Task: estimate the SCAN result for AlBN2 (space group P3m1) (-2.4% biaxial strain in the (0001) plane).
Answer: mean atomic volume 7.9 Å3/atom

Task: estimate the DFT-PBEsol result for Mg3ZnO4 (space group R-3m) (+1% uniaxial strain along [0001]).
Answer: mean atomic volume 9.6 Å3/atom

Task: estimate the DFT-r2SCAN result for cubic CaVO₃ (space group Pm3̄m, No. 221) (at 12 GPa).
Answer: mean atomic volume 10.2 Å3/atom

Q: What does DFT-PBE give for Hf₄Mo₂BN (space group P3̄m1, No. 164) (at 4 GPa)?
A: The mean atomic volume is 15.7 Å3/atom.

Q: What does PET-OMAD-S (machine-learned potential) give for Al5PAs4 (space group R3m) (+2% biaxial strain in the (0001) plane)?
A: The mean atomic volume is 23.0 Å3/atom.

Task: estimate the DFT-r2SCAN result for B₂NP (space group P3m1, No. 156) (uniaxial strain ∥ [11̄00]: +1%).
Answer: mean atomic volume 8.8 Å3/atom

Q: What does PBE+D3(BJ) give for HfSSe (space group P3m1, No. 156) (uniaxial strain ∥ [0001]: +1.5%)?
A: The mean atomic volume is 23.2 Å3/atom.

Task: estimate the MACE-MPA-0 (machine-learned potential) result for NbRu (space group P6̄m2, No. 187).
Answer: mean atomic volume 16.0 Å3/atom
In experiments on NbRu (P4/mmm), the volume is 15.88 Å³/atom (diffraction).